Simulation summary

Mn-Fe-Co-Ni compound Mn₄Fe₈Co₃Ni (space group I4mm)
functional: DFT (PBEsol)
near-Fermi-level density of states (DOS, window half-width ≈ 0.4 eV): 1.044 states/eV per atom
near-E_F spin polarization: 20.02 %
max. atomic spin moment m_s: 2.548 Bohr magnetons
excess enthalpy over a mechanical mixture of P4mm MnFe₂Co and P4mm MnFe₂Ni: 1.863 meV/atom

scandium indium nitride (Sc₅InN₆) (space group P2/m), C-on-N substitution (C_N) (site 3 of 4), 1 of 12 replaced
functional: hybrid DFT (HSE06)
remark: doubtful
total magnetic moment per cell: 0.000 Bohr magnetons
max. atomic spin moment m_s: 0.000 Bohr magnetons

GaAl₅P₃As₃ (space group P3m1), neutral P interstitial (Pᵢ), supercell size: 48 atoms
functional: DFT-LDA
remark: doubtful: the moment doesn't fit the electron count, so bands are partly filled on this k-mesh
total magnetic moment per cell: 0.873 Bohr magnetons
max. atomic spin moment m_s: 0.110 Bohr magnetons

tetragonal γ-lithium aluminum oxide
functional: DFT (PBEsol)
a-axis length: 5.173 Å
c-axis length: 6.265 Å
density ρ: 2.611 g/cm³
average nearest-neighbor distance: 1.807 Å
smallest interatomic separation: 1.762 Å
observed: a = 5.169, c = 6.268 Å, density 2.55 g/cm³ (γ)

MoTe₂ (molybdenum ditelluride) (space group Pa3̄)
functional: PET-OMat-S (machine-learned potential)
heat of formation: 0.13 eV atom⁻¹
observed: MoTe2 (P21/m): formation enthalpy -0.2902 eV/atom (powder, 298.15 K, quoted from O'Hare and Hope)

Al₄As₂PSb (space group Pm), neutral antisite Al on the As sublattice (Al_As) (site 1 of 2), vs. pure elements, 32 atoms/cell
functional: DFT (PBE)
formation energy: 3.28 eV

LuOBiS2 (space group P4/nmm), sheet, 2 layers
functional: PBE+D4
ionization potential: 4.80 eV

zirconium tin telluride (ZrSnTe) (space group P4/nmm), neutral Sn vacancy (V_Sn), vs. pure elements, 24 atoms/cell
functional: DFT (PBE)
formation energy: 0.91 eV

Al₄P₃As (space group R3m), Se-on-P substitution (Se_P) (site 2 of 3), 1 of 12 replaced
functional: DFT (PBE)
remark: doubtful
total magnetic moment per cell: 0.334 Bohr magnetons
max. atomic spin moment m_s: 0.007 Bohr magnetons

Au3Ag3Sn2 (space group Amm2), neutral Au vacancy (site 1 of 2), 32-atom cell
functional: DFT (PBE)
near-Fermi-level density of states (DOS, window half-width ≈ 0.4 eV): 0.302 states/eV per atom

Li₂SrGeS₄ (space group I4̄2m), Al-on-Ge substitution (Al_Ge), biaxial ε_∥ = +0.8% on (001), doping level 1/4
functional: DFT (PBEsol)
remark: doubtful: it includes the strain energy of another functional's geometry
ΔE_sub: -0.25 eV

AgInTe2 (space group R3m), (11-20) surface, 9.2 Å film
functional: PBE+D3(BJ)
calculated band gap: 0.67 eV
observed: bulk AgInTe2 (chalcopyrite, I-42d): band gap 0.96 eV

Sn₂Sb₂Te₅ (010) (space group Cm), 6.2 Å thick film
functional: HSEsol
calculated direct band gap: 0.830 eV

TiSn2S3Se3 (space group R3), sheet, 2 layers
functional: r2SCAN+D3(BJ)
remark: doubtful
electron affinity (EA): 6.09 eV

Y₂SSe₂ (112̄0) (space group P6̄m2), 6.6 Å thick film
functional: HSE06@PBE
calculated direct band gap: 1.364 eV

Hf₄C₃N (space group Pm3̄m), B-on-C substitution (B_C), 1 of 12 replaced
functional: DFT (PBE)
remark: doubtful
ΔE_sub: 0.99 eV

kieserite-type MgH₂SeO₅ (space group C2/c)
functional: DFT (PBE)
a-axis length: 6.995 Å
b: 8.300 Å
c-axis length: 7.755 Å
density ρ: 3.038 g/cm³
average nearest-neighbor distance: 1.487 Å
conventional-cell β: 115.9 deg

vacancy-ordered double perovskite cesium tin(IV) chloride (space group Fm3̄m)
functional: PET-MAD-S 1.6 (machine-learned potential)
heat of formation: -1.81 eV atom⁻¹

PbGeO₃ (lead metagermanate) (space group C2/m)
functional: DFT-LDA
direction-averaged hole mass m_h (harmonic mean): 0.573 mₑ

NbWCN (space group Pmm2), neutral antisite C on the N sublattice (C_N), supercell size: 32 atoms
functional: DFT-LDA
near-Fermi-level density of states (DOS, window half-width ≈ 0.4 eV): 0.169 states/eV per atom

alpha-Al2O3 (space group R-3c), neutral Al vacancy, 40-atom cell
functional: DFT (PBE)
mean radial shift ⟨Δr⟩ of the defect's first neighbours (negative if inward): 0.163 Å
maximum atomic displacement in the host lattice: 0.231 Å

Au (space group Fm-3m), (001) surface, 10.2 Å film
functional: DFT (PBEsol)
work function: 5.17 eV
observed: work function 5.47 eV (fcc, single crystal, (001) face)

GeSnO₄ (space group Cmmm)
functional: DFT (PBEsol)
calculated direct band gap: 0.919 eV

W₂MoS₃Se₃ (space group Cm), isolated sheet, thickness 1 layer
functional: PBE+D3(BJ)
average nearest-neighbor distance: 2.445 Å
vertical height h between the lowest and highest atoms: 3.445 Å
a-axis length: 3.221 Å
b: 16.70 Å

bismuth silicide (BiSi₃) (space group Im3̄m)
functional: PET-OMat-S (machine-learned potential)
ΔH_mix from the Pm3̄m end members Si and Bi: 323.3 meV/atom

rubidium tungsten oxide (RbW₂O₆) (space group Fm3̄m), neutral W vacancy (V_W), supercell size: 36 atoms
functional: DFT (PBEsol)
mean radial shift ⟨Δr⟩ of the defect's first neighbours (negative if inward): 0.140 Å
maximum atomic displacement in the host lattice: 0.168 Å

BiSbS₃ (space group P2₁/m), isolated sheet, thickness 1 layer
functional: PBE+D3(BJ)
cleavage energy E_cl: 0.33 J/m²

C15b HfNi₅, Pt-on-Ni substitution (Pt_Ni) (6-fold site), 1 of 20 replaced
functional: DFT (PBE)
remark: doubtful
near-Fermi-level density of states (DOS, window half-width ≈ 0.4 eV): 1.103 states/eV per atom
near-E_F spin polarization: -14.94 %

alpha-SnS (space group Pnma), (010) surface, 10.1 Å film
functional: DFT (PBE)
average nearest-neighbor distance: 2.558 Å
film thickness measured between the outermost atomic centers: 7.864 Å
smallest interatomic separation: 2.472 Å

BiSbSe₂Te (space group R3m)
functional: PBE+D3(BJ)
lowest ω_opt(Γ) (< 0 if imaginary): 50.10 1/cm

Ir-Ag-Cu-Al compound IrAgCuAl₉ (space group P4mm), neutral Al vacancy (V_Al) (next to 8 Al and 4 Ir), supercell size: 24 atoms
functional: DFT (PBEsol)
mean radial shift ⟨Δr⟩ of the defect's first neighbours (negative if inward): -0.094 Å
maximum atomic displacement in the host lattice: 0.155 Å

Zr2CSn MAX phase (space group P63/mmc), Sc substituting for Zr, 6.25% Sc
functional: DFT (r2SCAN)
a-axis length: 3.381 Å
c-axis length: 14.63 Å
doped-site bond distance d_avg, averaged over the 3 nearest neighbours: 2.325 Å
ΔV_atom/V_atom: 0.071 %